At the DFT-LDA level, willemite-II Si3N4 (I-43d) shows a calculated widest gap near the Fermi level of 3.942 eV and a calculated gap between filled and empty levels of 3.942 eV. Experiment gives Si3N4 (amorphous) a band gap of 5.0 eV (298 K).
According to GGA-PBE, NiAs-type BiRh has a lattice constant a of 4.174 Å, a lattice constant c of 5.719 Å, a density of 12.00 g/cm³, a mean distance to the nearest neighbour of 2.802 Å and a shortest distance between two atoms of 2.802 Å. Experiment gives it a = 4.089, c = 5.664 Å (NiAs type, 293 K) and a density of 12.65 g/cm³ (pycnometric).
At the GGA-PBEsol level, a (11-20)-oriented surface of TlAgSe2 (R3m) (4.3 Å film) shows an electron affinity of 4.6 eV.
According to HSE06 hybrid DFT, Cd substituting for Ga (site 4 of 4) in a sheet of Ga4Se3S (1 in 16) (remark: doubtful) has an electron affinity of 5.4 eV.
At the r2SCAN+rVV10 level, r-BN (R3m) (remark: doubtful) shows a lattice constant c of 9.759 Å. Measurements on BN (R3m) find a = 2.504, c = 10.01 Å (rhombohedral, hexagonal axes).
At the optB88-vdW level, a sheet of VSe2 (P-3m1) (1 layer) shows a net magnetic moment of 0.2 μB per atom.
According to DFT-LDA, a neutral Sb vacancy in Li3Sb (Fm-3m) (32-atom cell) (remark: doubtful: the moment doesn't fit the electron count, so bands are partly filled on this k-mesh) has a net spin moment of the cell of 0.852 μB and a largest spin moment on one atom of 0.060 μB.
According to r2SCAN meta-GGA, the (100) surface of WTiO4 (Pmn21) (8.5 Å film) has a work function of 3.4 eV.
According to optB86b-vdW, Nb2TiTaO8 (Pmmm) (remark: doubtful: it includes the strain energy of another functional's geometry) has an energy of mixing from TaNb3O8 and TaTi3O8 in the Pmmm structure of 1.537 meV/atom.
According to PW91, a slab model of the (010) surface of AlGa2AsSb2 (about 9 Å thick ({100} on the underlying tetragonal axes), with P for the outermost As) has a calculated smallest direct gap of 0.664 eV.
At the HSE06 hybrid DFT level, a (10-11)-oriented surface of trigonal Te (8.4 Å film) (remark: doubtful: the step to a band edge, which was taken from another method's bands, may not hold here) shows a work function of 4.9 eV. Measurements on Te (A8, P3121) find a work function of 4.76 eV (photoelectric).
At the DFT-LDA level, a (11-20)-oriented surface of GaIn2PAs2 (P3m1) (8.3 Å film) (remark: doubtful: it includes the strain energy of another functional's geometry) shows a surface energy of 0.7 J/m².
At the DFT-LDA level, Li2RhGa (F-43m) shows a density of states within about 0.2 eV of the Fermi level of 0.331 states/eV per atom and a mean Fermi velocity of 7.733 10⁵ m/s.
According to RPBE, Al2Cd (Immm) (remark: doubtful: it relaxed to a cell whose proportions differ from the given one's by over 8%) has a formation energy of 0.1 eV per atom.
At the GGA-PBE level, Al2NiMn (P4/mmm) shows a net magnetic moment of 0.5 μB per atom. In the lab, Ni0.5Mn0.5Al (alloy, Pm-3m) shows a saturation moment per atom of 0.385 μB (4 K, vibrating sample magnetometry).
At the PET-OMAD-S (machine-learned potential) level, the (11-20) surface of Li4Ag2PbBi (R3m) (11.8 Å film) shows a surface energy of 0.5 J/m².
According to DFT-LDA, a (11-20)-oriented surface of Pb5S3Te2 (R-3m) (8.6 Å film) (remark: doubtful: it includes the strain energy of another functional's geometry) has a surface energy of 0.5 J/m².
According to PBEsol+D3(BJ), SrCu2Sb2 (P4/nmm) has a density of states within about 0.2 eV of the Fermi level of 0.306 states/eV per atom.
At the vdW-DF level, a two-dimensional structure of BiSrS2F (P4/nmm) (2 layers) shows a calculated smallest direct gap of 0.750 eV. As measured, BiSrS2F (P4/nmm) has an optical gap of 1.07 eV (at an unstated temperature, by optical absorption, on a powder).
According to DFT-LDA, a (11-20)-oriented surface of H-phase Ti2CS (7.9 Å film) has a work function of 4.1 eV.
At the DFT-LDA level, a (10-10)-oriented surface of LiAgCl2 (R-3m) (6.4 Å film) (remark: doubtful: it includes the strain energy of another functional's geometry) shows a surface energy of 0.3 J/m².
According to PET-OMAD-S+D3(BJ) (machine-learned potential), a sheet of W4TeSe7 (remark: doubtful: the cell and its end members may not have kept one structure) has an energy of mixing from WTe2 and WSe2 as such sheets of 2.785 meV/atom.
At the r2SCAN meta-GGA level, In4PbTe3 (I4/mcm) shows a formation energy of -0.3 eV per atom.
At the SevenNet-l3i5 (machine-learned potential) level, a (1 0 0)-oriented surface of MnCdS2 (Pmn2_1) (8.2 Å film) shows a surface energy of 0.3 J/m².
According to WC, beta-quartz SiO2 has a formation energy of -2.8 eV per atom. Experiment gives SiO2 (alpha, P3121) a formation enthalpy of -910.94 kJ/mol (298 K).
According to RPBE+D3, a slab model of the (110) surface of InP (about 8 Å thick, with Sb for the outermost P) has an electron affinity of 3.6 eV.
At the PET-OMat-S (machine-learned potential) level, Ni2Cu5 (R-3m) shows an elastic constant C44 of 51.35 GPa.
According to GGA-PBEsol, O substituting for N (next to 2 Hf and 4 Zr) in HfZrN2 (C2/m) (25% O) has a density of states within about 0.4 eV of the Fermi level of 0.336 states/eV per atom.
According to GGA-PBE, MoHfN2 (P-6m2) has a density of states within about 0.2 eV of the Fermi level of 0.444 states/eV per atom and a mean Fermi velocity of 4.538 10⁵ m/s.
At the GGA-PBEsol level, a (1 1 0)-oriented surface of AlZrC2 (P4/mmm) (11.4 Å film) shows a mean distance to the nearest neighbour of 2.188 Å, a distance between the film's outermost nuclei of 9.176 Å and a shortest distance between two atoms of 2.093 Å.
At the BLYP level, K substituting for Ba in BaFe2PAs (I4mm) (1 in 5) (remark: doubtful: it includes the strain energy of another functional's geometry) shows a substitution energy of 1.0 eV.
According to r2SCAN meta-GGA, the (010) surface of α-TiO (C2/m) (6.1 Å film) has a work function of 2.7 eV. When TiO (phase not stated) is measured, the work function is 4.7 eV (photoemission spectroscopy).